Calculated properties

## La3C2 [R-3m], under 5 GPa pressure
PET-MAD-S 1.6 (machine-learned potential) results
atomic volume: 22 Å^3/atom

## Sn4Rh [P3121], under biaxial strain of +2% in the (11-20) plane, other dimensions fixed
DFT-r2SCAN results
DOS near EF (about ±0.4 eV): 0.301 states/eV per atom
E_strain: 10.37 meV atom⁻¹
mean in-plane normal stress in the tension-positive convention: 3.406 GPa

## Mo2V3Al2 [C2/m], at the lattice parameters of Hf2V3Mo2
HSE12s results
calculated band gap: 0.0 eV

## GeSi4C [Imm2]
DFT-PBEsol results
atomic volume: 17 Å^3/atom

## In3Ga2As2Sb3 [C2], on the lattice of In3Ga2P2Sb3
TASK results
calculated band gap: 0.8 eV

## Nb2AlW12 [I4/m]
DFT-r2SCAN results
a: 7.119 Å
c-axis lattice parameter: 9.500 Å
density: 16.68 g cm⁻³
nearest-neighbor distance averaged over all atoms: 2.730 Å
d_min(Nb–first shell): 2.763 Å
longest Nb–X distance (X = first-shell neighbor): 3.235 Å

## Fe7Ta [Fm-3m], at the lattice parameters of TaPd7
DFT-r2SCAN results
nearest-neighbor distance averaged over all atoms: 2.776 Å
mean bond length between the Fe site and its 12 nearest neighbours: 2.776 Å

## hexagonal lanthanum sesquioxide [P-3m1]
PET-MAD-S 1.6+D3(BJ) (machine-learned potential) results
atomic volume: 16 Å^3/atom
lab value: La2O3 (Ia-3): volume 18.62 Å³/atom (diffraction)

## Al4MgSr [F-43m]
MACE-MPA-0 (machine-learned potential) results
lowest optical-branch frequency at the BZ center (negative for an imaginary mode): 131.2 cm⁻¹

## MnTi2Se3S3 [Cm]
r2SCAN-L results
calculated band gap: 0.0 eV

## RhMo [P4/mmm]
DFT-r2SCAN results
atomic volume: 14 Å^3/atom

## TiCdN2 [P3m1]
r2SCAN+rVV10 results
electron effective mass m*: 0.30 m_0

## Ni15CoFe4 [P4/mmm], uniaxial strain ∥ [110]: -2%
DFT-r2SCAN results
atomic volume: 11 Å^3/atom

## Li2RbBrCl2 [Immm], uniaxial strain ∥ [010]: -0.8%
N12-SX results
electron effective mass m*: 0.41 m_0

## TaBiBa2O6 [C2/m], -4.5% axial strain along [010] at fixed cross-section
DFT-r2SCAN results
uniaxial stress (+ tensile, − compressive): -11.04 GPa

## Sn2GeTeSe3 [P1]
DFT-r2SCAN results
a: 3.987 Å
b-axis length: 7.086 Å
c-axis lattice parameter: 7.768 Å
density: 5.863 g cm⁻³
nearest-neighbor distance averaged over all atoms: 2.797 Å

## CuBa2LiAs2 [P-6m2]
PET-OMAD-S (machine-learned potential) results
bulk elastic modulus: 45 GPa

## Co5Pt2Fe3 [P4/mmm]
DFT-r2SCAN results
remark: doubtful: it includes the strain energy of another functional's geometry
formation enthalpy: -0.2 eV/atom

## cristobalite-type germanium(IV) oxide [P41212]
DFT-PBEsol results
remark: without LO-TO splitting
highest phonon wavenumber at q = 0 (without LO–TO splitting): 908 cm⁻¹
lab value: GeO2 (rutile-type, P42/mnm): highest zone-centre phonon 873 cm⁻¹ (300 K, micro-Raman spectroscopy)

## Ni6ZrGe6 [P6/mmm]
DFT-PBEsol results
atomic volume: 13 Å^3/atom

## Sn4SSe3 [C2/m], uniaxial strain ∥ [001]: -1.6%
optB86b-vdW results
E_strain: 1.220 meV atom⁻¹
uniaxial stress (+ tensile, − compressive): -0.894 GPa

## CdAu2SiS4 [I-42m]
DFT-PBEsol results
formation enthalpy: -0.3 eV/atom

## ilmenite cadmium metatitanate
MACE-MPA-0 (machine-learned potential) results
atomic volume: 12 Å^3/atom
lab value: volume 11.85 Å³/atom (diffraction)

## SnCoSm [P4/nmm]
PET-OMat-S (machine-learned potential) results
remark: without LO-TO splitting
highest phonon wavenumber at q = 0 (without LO–TO splitting): 192 cm⁻¹

## AlGa2AgLa [I-4m2]
DFT-HSE06 results
calculated band gap: 0.0 eV

## W3CrO12 [I4mm]
SCAN results
remark: doubtful
extinction coefficient k at 589 nm: 0.961

## VHfSeTe3 [Pm], at the lattice parameters of HfNbSeTe3
r2SCAN+rVV10 results
bulk elastic modulus: 27 GPa

## CoAsS [P2/m]
WC results
DOS near EF (about ±0.2 eV): 0.491 states/eV per atom

## SrPbTe2 [P4/mmm]
PET-OMAD-S (machine-learned potential) results
bulk elastic modulus: 38 GPa

## lead molybdenum oxide [I41/amd]
DFT-r2SCAN results
elastic-constant Debye temperature TD: 224.4 K
lab value: PbMoO4 (scheelite, I41/a): Debye temperature 190 K (from elastic constants)

## PoCl2 [P4/mmm], Pmmm initial structure
DFT (LDA) results
calculated band gap: 0.0 eV

## Zn3PdBa [Pm-3m], under 2 GPa pressure
WC results
atomic volume: 22 Å^3/atom